{"compound": "LaZn4", "space_group": "Cmcm, orthorhombic", "method": "r2SCAN", "volume [Å³/atom]": 19.1, "observed": "volume 20.01 Å³/atom (296 K, diffraction)"}
{"compound": "CsTeF5", "space_group": "Pnma, orthorhombic", "method": "r²SCAN+rVV10", "volume [Å³/atom]": 18.9}
{"compound": "Rh2O3(II)-type Ga2O3", "method": "r2SCAN", "volume [Å³/atom]": 9.4, "observed": "Ga2O3 (C2/m): volume 10.44 Å³/atom (273 K, diffraction)"}
{"compound": "Ca2In3Sn3", "space_group": "Pmmm, orthorhombic", "method": "r2SCAN", "volume [Å³/atom]": 26.2}
{"compound": "X2-Y2SiO5", "space_group": "C2/c", "method": "HSE06", "volume [Å³/atom]": 13.4, "observed": "volume 13.32 Å³/atom (diffraction)"}
{"compound": "In3GaO6", "space_group": "R3", "method": "r²SCAN+rVV10", "volume [Å³/atom]": 11.8}
{"compound": "Ho6IrO12", "space_group": "R-3, rhombohedral", "method": "r2SCAN", "volume [Å³/atom]": 13.2}
{"compound": "Zr2Ni6Cu", "space_group": "C2/m, monoclinic", "method": "r2SCAN", "volume [Å³/atom]": 12.8}
{"compound": "HgAl4As4S", "space_group": "R3m, rhombohedral", "method": "r2SCAN", "volume [Å³/atom]": 23.4}
{"compound": "AuGeTe", "space_group": "P213, cubic", "method": "r²SCAN+rVV10", "volume [Å³/atom]": 23.2}
{"compound": "K2NiF4-type Ba2PbO4", "method": "HSE06", "volume [Å³/atom]": 17.6, "observed": "volume 17.44 Å³/atom (diffraction)"}
{"compound": "Sc4GeTe4", "space_group": "C2/m, monoclinic", "method": "r²SCAN+rVV10", "volume [Å³/atom]": 26.5}
{"compound": "Mn4Fe2Ga3", "space_group": "I4/mmm, tetragonal", "method": "r2SCAN", "volume [Å³/atom]": 13.6}
{"compound": "spiroffite (Mn2Te3O8)", "method": "r²SCAN+U", "volume [Å³/atom]": 15.9, "observed": "volume 15.67 Å³/atom (diffraction)"}
{"compound": "PbAs2O6", "space_group": "P-31m, trigonal", "method": "r2SCAN", "volume [Å³/atom]": 12.8}
{"compound": "BeHCl", "space_group": "Immm, orthorhombic", "method": "r²SCAN+rVV10", "volume [Å³/atom]": 16.7}